Simulation summary

V-Mo-Au compound V2MoAu (P4/mmm, tetragonal) | HSEsol | N(E) within ~0.2 eV of EF: 0.812 states/eV per atom | average band velocity magnitude at EF: 3.421 10⁵ m/s | Voigt–Reuss–Hill shear modulus: 66.74 GPa | Young's modulus E in the Hill approximation: 182.7 GPa | elastic tensor component C11: 349.6 GPa | elastic tensor component C12: 186.5 GPa
θ-TaN, (10-10) biaxial strain, ε = +1.5% | optB88-vdW (remark: without LO-TO splitting) | maximum zone-center phonon frequency (no LO-TO splitting): 503 1/cm
Ca-Cu-Au-Bi compound Ca6CuAu2Bi3 (Immm, orthorhombic) | PBEsol+D3(BJ) | highest Γ-point phonon frequency of the simulation cell: 217.8 1/cm
PbSiGe2 (C2/m, monoclinic) | r²SCAN+rVV10 | N(E) within ~0.2 eV of EF: 0.057 states/eV per atom
Ta-Ru-Ni compound TaRuNi4 (F-43m, cubic) | DFT-r2SCAN (remark: doubtful) | Voigt–Reuss–Hill shear modulus: 129.4 GPa | Young's modulus E in the Hill approximation: 331.8 GPa | elastic tensor component C11: 418.0 GPa | elastic tensor component C12: 171.9 GPa | elastic tensor component C44: 133.8 GPa | Poisson's ratio νH in the Hill approximation: 0.282
Mg-Pd-Ga compound MgPd2Ga (Cmcm, orthorhombic) | PET-OMat-S (machine-learned potential) | lowest ω_opt(Γ) (< 0 if imaginary): 53.58 1/cm
Ta-Pd compound TaPd2 (Immm, orthorhombic), uniaxial strain ε = -1.5% along [001] | DFT-PBEsol | mean atomic volume: 15.2 Å^3/atom; vs observed: unstrained TaPd2 (Immm): volume = 15.36 Å³/atom (diffraction)
Ta-Mo-Zn compound Ta2MoZn (P4/mmm, tetragonal) | DFT-r2SCAN | mean atomic volume: 16.3 Å^3/atom
potassium copper arsenide KCu2As2 (I4/mmm, tetragonal) | SG4 | mean atomic volume: 18.2 Å^3/atom
SrCaSb4 (P-1), -0.5% biaxial strain in the (001) plane | PET-OMat-S (machine-learned potential) | lowest ω_opt(Γ) (< 0 if imaginary): 34.38 1/cm
AlMo2C MAX phase (P6_3/mmc, hexagonal) | PET-OMat-S (machine-learned potential) (remark: without LO-TO splitting) | maximum zone-center phonon frequency (no LO-TO splitting): 585 1/cm
W5NbAl2 (P-4m2) | PET-OMAD-S (machine-learned potential) | formation energy from the elements: -0.06 eV per atom
Nb-Fe-Ni-Sn compound Nb2FeNiSn2 (I-42d, tetragonal) | DFT-r2SCAN | lowest ω_opt(Γ) (< 0 if imaginary): 96.48 1/cm
wurtzite BP | MVS | theoretical minimum direct band gap: 2.850 eV; vs observed: BP (F-43m): smallest direct gap = 4.25 eV (film, photo- and electroreflectance)
Cd3ZnS3Te (Pm), +1% biaxial strain in the (010) plane | MACE-MPA-0+D3(BJ) (machine-learned potential) | ΔE vs. the undeformed cell: 1.146 meV atom⁻¹ | mean biaxial stress (tension positive): 0.711 GPa
BeBaGeO4 (Cm, monoclinic) | SevenNet-0+D3(BJ) (machine-learned potential) (remark: without LO-TO splitting) | maximum zone-center phonon frequency (no LO-TO splitting): 845 1/cm